{"compound": "Ni4PdCo2", "space_group": "R-3m", "system": "+2.4% (0001) biaxial strain, out-of-plane dimension fixed", "method": "EAM (force field)", "E(ε) − E(0) [meV atom⁻¹]": 15.23, "mean biaxial stress (tension positive) [GPa]": 7.973}
{"compound": "W3TaN4", "space_group": "Pmm2", "method": "SevenNet-0 (machine-learned potential)", "remark": "without LO-TO splitting", "highest-frequency Γ mode without LO–TO splitting [cm⁻¹]": 512}
{"compound": "B2NAs", "space_group": "Amm2", "method": "PBE+D3(BJ)", "mass density [g/cm³]": 3.638, "mean distance to the closest neighbouring atom [Å]": 1.582, "lattice constant a [Å]": 2.910, "length of lattice vector b [Å]": 6.677, "c-axis length [Å]": 5.195, "average distance from the As site to its 3 nearest neighbors [Å]": 1.901}
{"compound": "ordered WS1.25Te0.75", "space_group": "Pm", "method": "PBE+D3(BJ)", "lattice constant a [Å]": 5.654, "length of lattice vector b [Å]": 3.274, "c-axis length [Å]": 12.90, "mass density [g/cm³]": 8.888, "mean distance to the closest neighbouring atom [Å]": 2.489, "β angle of the conventional unit cell [degrees]": 90.11}
{"compound": "lithium niobite (LiNbO2)", "system": "(11-20) plane strained biaxially by -1%", "method": "GW (G0W0 from PBE)", "theoretical lowest direct band-gap energy E_dir [eV]": 2.350}
{"compound": "Cu2MgO4", "space_group": "I41/a", "system": "at p = 6 GPa", "method": "WC", "mh* (harmonic average over directions) [m_e]": 2.776}
{"compound": "V8NiMn3O16", "space_group": "Cm", "method": "PBE+U", "magnetization M [μB per atom]": 0.11}
{"compound": "BaMnSb2", "space_group": "I4/mmm", "system": "+1% biaxial strain in the (001) plane", "method": "LDA", "magnetization M [μB per atom]": 0.00}
{"compound": "Mo3LiS6", "space_group": "P-3m1", "method": "GFN1-xTB (tight binding)", "volume per atom [Å3/atom]": 16.2}
{"compound": "TiSi3C4", "space_group": "P3m1", "system": "(0001) plane strained biaxially by +1.6%", "method": "PBE", "volume per atom [Å3/atom]": 11.4}
{"compound": "ordered PbHf0.5Ti0.5O3", "space_group": "P4/mmm", "system": "at p = 15 GPa", "method": "r2SCAN", "theoretical lowest direct band-gap energy E_dir [eV]": 1.945}
{"compound": "InI3 (indium(III) iodide)", "system": "free-standing 2D crystal", "method": "HSE06@PBE", "electron affinity [eV]": 4.27}
{"compound": "NaLiMn2Te4", "space_group": "Pm", "method": "PBEsol", "magnetization M [μB per atom]": 1.01}
{"compound": "ordered GeS0.25Se0.75", "space_group": "Pm", "system": "at p = 2 GPa", "method": "B3LYP", "theoretical energy band gap [eV]": 1.54, "observed": "GeS0.25Se0.75 (alloy, Pnma): band gap = 1.27 eV (nanostructure, diffuse reflectance)"}
{"compound": "AlInYN3", "space_group": "P21", "system": "under +1.2% shear between [100] and [010]", "method": "PBE0", "theoretical energy band gap [eV]": 3.91}
{"compound": "Al3Ta3C5", "space_group": "P63/mmc", "system": "-0.5% strain applied along the [1-100] axis", "method": "MACE-MPA-0 (machine-learned potential)", "volume per atom [Å3/atom]": 11.2}